Computed values

CuZnAsO4 (P3_1)
functional: r2SCAN+U
G: 14 GPa
Young's modulus E: 35 GPa

ScHf3Ni2 (Fd-3m)
functional: r²SCAN
magnetic moment: 0.00 μ_B/atom

CuBTe2 (I-42d)
functional: r²SCAN
G: 47 GPa
Young's modulus E: 116 GPa

Al2GeTe4 (R-3m)
functional: HSE06+D3
calculated minimum direct band gap: 1.58 eV
mass per unit volume: 5.12 g/cm^3
decomposition energy (negative if stable): 62 meV atom⁻¹

Mg2TiB6(231) surface (Pbam)
functional: r²SCAN
E_vac − EF: 3.89 eV

LiCu2Si (Fm-3m)
functional: anisotropic Eliashberg theory in PBEsol
Tc (aniso. Eliashberg): 0.0 K

ScAgCd (I4mm)
functional: r2SCAN+rVV10
transport spin polarization (negative if minority spins dominate): 0.00 %
rms electron velocity at the Fermi level: 4.31 10⁵ m/s
lowest plasma frequency ωp along any direction: 2.27 eV
resistivity × mean free path (ρλ): 27.7 10⁻¹⁶ Ω m²
ρλ figure of merit along the optimum axis: 24.2 10⁻¹⁶ Ω m²
ρλ along the worst axis: 39.1 10⁻¹⁶ Ω m²

PdCrNbO6 (P-42_1m)
functional: r²SCAN
volume per atom: 10.8 Å^3/atom

Hf2AlC MAX phase
functional: the bands' velocities (r2SCAN, with PBEsol's spin-orbit correction)
ħω_p (r²SCAN): 4.22 eV

Mg2Ti3N5 (R-3m), double counting: following, bands: r2scan, kelvin: 600, wavelength: 5000
functional: r2SCAN+DMFT at 600 K with no U on the anions
band gap in the paramagnetic state (DMFT optics): 0.0 eV
DMFT-calculated reflectivity R at λ = 5000 nm: 75 %
DMFT absorption coefficient at 5000 nm: 25.7 per μm
DMFT optical spectral weight below 0.5 eV relative to band theory: 91 %
DMFT solar absorptance of a flat surface: 68 %
visible light transmittance of a 10 nm metal film (DMFT): 60 %

γ-bismuth triborate (P2_1/c)
functional: HSE
calculated E_gap: 4.93 eV
measured: BiB3O6 (C2): band gap = 4.55 eV (single crystal)

TaNbO5 (Cc)
functional: r2SCANh
εs: 32.9

ordered Ba0.8Sr0.2O (I4/m)
functional: r²SCAN
energy separation to the next conduction band at the CBM: 0.88 eV
minimum splitting between the top two valence bands near the VBM: 0.06 eV
mh* along the lightest direction: 0.39 m0
hole effective mass in the heaviest direction: 6.45 m0
splitting between the spin-up and spin-down valence band maxima: 0.00 eV
energy separation between the highest and second-highest valence bands at the VBM k-point: 0.25 eV

HoRhGe2 (Immm)
functional: r2SCAN, for the best-conducting or the mean polarisation
remark: above a zero of ε1 at 1.35 eV that is too damped to count
ħω_p of the lowest plasmon (most conductive polarisation or polarisation average): 17.22 eV

Tl2Hg4AlBr3Cl6 (P1)
functional: HSEsol
calculated E_gap: 3.86 eV

SnWMo2O8 (P-1)
functional: r²SCAN
mass per unit volume: 7.57 g/cm^3
decomposition energy (negative if stable): 55 meV atom⁻¹
cohesive energy (E_coh): 5.78 eV/atom